First-principles data

Within r2SCAN, bct triiron boride(100) surface is found to have a vacuum work function of 4.3 eV.

Within r2SCAN, AgCuCdGeSe4 (I-4) is found to have a magnetic moment of 0.0 μ_B/atom.

Within r2SCAN, Gd2Al3(0001) surface (R-3m, no. 166) is found to have a surface formation energy of 0.7 J m⁻².

Within HSE06, WHg7As8P8 (P1, no. 1) is found to have a computed VBM–CBM gap of 0.0 eV.

Within r2SCAN, BaLa4Ti4O15 (P3c1) is found to have a computed VBM–CBM gap of 3.4 eV. As measured, BaLa4Ti4O15 (P-3c1) has a band gap of 3.85 eV (powder, diffuse reflectance onset).

The (100) facet of calcium ferrite (CaFe2O4) (slab: large) was studied in r2SCAN, where its r²SCAN ΔE_ads(H) equals -0.586 eV.

Within RPA, on RPBE's structures, PrAu2Si2(112) surface (I4/mmm, no. 139) is found to have a CO adsorption energy (RPA) of -0.45 eV.

Within r2SCAN, the (310) facet of Bi2(SeO3)2(SeO4) (C2/c, no. 15) is found to have a surface formation energy of 0.3 J m⁻².

Fe3Sn7 (Im-3m, no. 229) (no spin) was studied in r2SCAN, where its incompressibility equals 107 GPa.

tin hypothiodiphosphate (Sn2P2S6) (R-3, no. 148) was studied in G₀W₀@r2SCAN, where its computed Eg^G₀W₀ equals 2.39 eV.

Within r2SCAN, aluminum trichloride (AlCl3) (C2/m, no. 12) (no spin) is found to have an atomic volume of 23 A^3/atom. As measured, AlCl3 (C2/m) has a volume of 22.09 Å³/atom (diffraction).

A neutral O vacancy in Li7Ti11O24 (C2/m) (O-rich) was studied in r2SCAN, where its E_f equals 5.9 eV.

Within r2SCAN+rVV10, the Mg_i defect in ordered Hg0.2Cd0.8Te (R3m, no. 160) (remark: with one Hg atom pushed out of its site, with the framework broken) is found to have a Mg binding energy (one added atom) of 0.37 eV.

Cs2PbTe2 (P21/c, no. 14) was studied in r2SCAN, where its magnetic moment equals 0.0 μ_B/atom.

Within r2SCAN, Fe4Ni (R-3m) is found to have a D_calc of 8.04 g/cm³, a decomposition energy (negative if stable) of 22 meV per atom, a cohesive energy (E_coh) of 4.70 eV atom⁻¹ and a density of states at the Fermi level of 0.60 per eV per atom.

Within r2SCAN, the V_Zn (q = 0) defect in ZnIn2SnO6 (R3, no. 146) (Zn-rich) is found to have an E_f of 7.0 eV.

tetragonal Cu3AsS4(112) surface was studied in r2SCAN, where its surface formation energy equals 0.4 J m⁻².

Within r2SCAN, ScTi3N (Pm-3m, no. 221) is found to have a largest atom-resolved magnetic moment of 0.45 μB, a magnetization of 0.00 T, an unsigned degree of spin polarisation at EF of 0.00 % and an energy gain of the FM state over the most stable alternative spin configuration of -22 meV per magnetic atom.

cubic calcium metatantalate was studied in r2SCAN+rVV10, where its E_f equals -3.2 eV atom⁻¹.

HgCdTeSe (R3m, no. 160) was studied in the study of doping limits (r2SCAN, against HSE06's band edges), where its n-type pinning energy below the CBM equals -0.58 eV and its p-type pinning level E_pin − E_VBM equals -0.40 eV.

Sc7Mo12TcO48 (P1) was studied in r2SCAN, where its atomic volume equals 18 A^3/atom.

TlPd2Se3 (P-3m1) was studied in r2SCAN+rVV10, where its D_calc equals 8.04 g/cm³, its decomposition energy (negative if stable) equals -49 meV per atom, its cohesive energy (E_coh) equals 3.67 eV atom⁻¹ and its density of states at the Fermi level equals 0.04 per eV per atom.

Within r2SCAN+rVV10, ordered InAs0.75P0.25 (P-43m, no. 215) is found to have a shear modulus of 30 GPa and a Young's modulus of elasticity of 77 GPa.

cubic pyrochlore calcium pyroniobate was studied in r2SCAN, where its D_calc equals 4.42 g/cm³, its decomposition energy (negative if stable) equals 39 meV per atom and its cohesive energy (E_coh) equals 6.50 eV atom⁻¹. When Ca2Nb2O7 (phase not stated) is measured, the density is 4.39 g/cm³.

Within r2SCAN, L12 vanadium trialuminide is found to have an E_f of -0.2 eV atom⁻¹. Measurements on VAl3 (I4/mmm) find a formation enthalpy of -111.2 kJ/mol (298 K, calorimetry).

Within the study of adsorption in HSE06+D4 (starting from r2SCAN's structures), BaAgP(10-12) surface (P63/mmc, no. 194) is found to have an O adsorption energy (HSE06+D4) of -0.36 eV, a S adsorption energy (HSE06+D4) of -1.40 eV and a HSE06-D4 adsorption energy of O relative to that of S of 1.036 eV.

The O_i defect in Sc3PS2 (Immm, no. 71) was studied in r2SCAN, where its O binding energy (one added atom) equals 2.71 eV, its effective volume of one added oxygen atom equals 13.3 Å^3 and its ΔM_tot of the cell on adding one O atom equals 0.00 μB.

Within r2SCAN+U, double perovskite Ca2MnWO6 is found to have a computed VBM–CBM gap of 2.3 eV.

Within r2SCAN+rVV10, averaged at 300 K, zinc-blende beryllium selenide (F-43m, no. 216) is found to have a ⟨mh*⟩ of 0.55 m0.

Within HSE06, silicon dicarbodiimide (Si(CN2)2) (Pn-3m, no. 224) is found to have a computed Eg (direct) of 5.57 eV.

Within HSE06 with spin-orbit coupling where it matters, over all directions, Ca2InTaO6 (P21/c, no. 14) is found to have an electron effective mass of 0.82 m0.

Within r2SCAN, ε1-copper germanide(001) surface is found to have a vacuum work function of 4.6 eV. In the lab, Cu3Ge (ε1 (orthorhombic), Pmmn) shows a work function of 4.47 eV (film, epitaxial on c-plane sapphire, twinned, average over surface, KPFM).